DFT results

(11-20) ordered In0.5Ga0.5N surface [R-3m], 9.4 Å thin film by WC (remark: doubtful: it includes the strain energy of another functional's geometry) -> surface energy γ 1.73 J/m2
(110) CsBrF surface [I4/mmm], 6.1 Å thin film by SevenNet-0 (machine-learned potential) -> surface energy γ 0.07 J/m2
CuLaSi [P63/mmc], As_Si, 1/8 substitution by PET-MAD-S 1.6 (machine-learned potential) -> substitutional energy -1.41 eV
Al2YLaO6 [R32], neutral Va_La, 40-atom supercell by DFT (LDA) (remark: doubtful: the moment doesn't fit the electron count, so bands are partly filled on this k-mesh) -> total magnetization of the cell 2.789 Bohr magnetons, largest single-site spin moment (m_max) 0.242 Bohr magnetons
(101) Co2B surface [I4/mcm], 7.9 Å thin film by DFT-PBE -> electronic DOS in a window of about ±0.2 eV centered on the Fermi energy 1.183 states/eV per atom, degree of spin polarisation around EF -57.84 %, largest single-site spin moment (m_max) 1.318 Bohr magnetons
rhombohedral GeSe by optB88-vdW (remark: doubtful: it includes the strain energy of another functional's geometry) -> formation energy -0.30 eV atom⁻¹ [observed: GeSe (Pnma): formation enthalpy = -50.3 kJ/mol (298.15 K, fluorine combustion calorimetry)]
(110) tetragonal zircon VBiO4 surface [I41/amd], 5.2 Å thin film by DFT (r2SCAN) -> surface energy γ 0.51 J/m2
GaBNP [P-6m2] by HSE06@PBE -> theoretical bandgap 0.64 eV
Al2TaTi [P2/m] by DFT-PBE -> unit-cell parameter a 5.033 Å, lattice constant b 2.862 Å, unit cell dimension c 5.090 Å
(0001) α-quartz SiO2 surface, 12.7 Å thin film by PBEsol+D3(BJ) -> theoretical minimum direct band gap 3.980 eV [observed: bulk SiO2 (P42/mnm): optical gap = 8.75 eV (single crystal, 290 K, optical absorption threshold)]
Sn4Ge7Si [P3m1] by DFT-PBEsol -> electronic DOS in a window of about ±0.4 eV centered on the Fermi energy 0.154 states/eV per atom
(100) ordered Ta0.5Nb0.5N surface [Imm2], 7.4 Å thin film by DFT-PBE -> surface energy γ 2.94 J/m2
SrCu2Sb2 [P4/nmm] by DFT (r2SCAN) -> electronic DOS in a window of about ±0.2 eV centered on the Fermi energy 0.293 states/eV per atom
KI [Immm], Te_I, doped with 12.5% tellurium and biaxially strained by -2.25% in the (110) plane by RPBE+D3 -> total magnetization of the cell 1 Bohr magnetons, largest single-site spin moment (m_max) 0.342 Bohr magnetons
CdSnO3 [C2/m], neutral Sn-on-Cd antisite, 30-atom cell, from the pure elements by DFT-PBE (remark: doubtful: it includes the strain energy of another functional's geometry) -> ΔEf 0.34 eV
ordered Hf0.5Ti0.5GeSi [F222] by DFT-PBE -> formation energy -0.44 eV atom⁻¹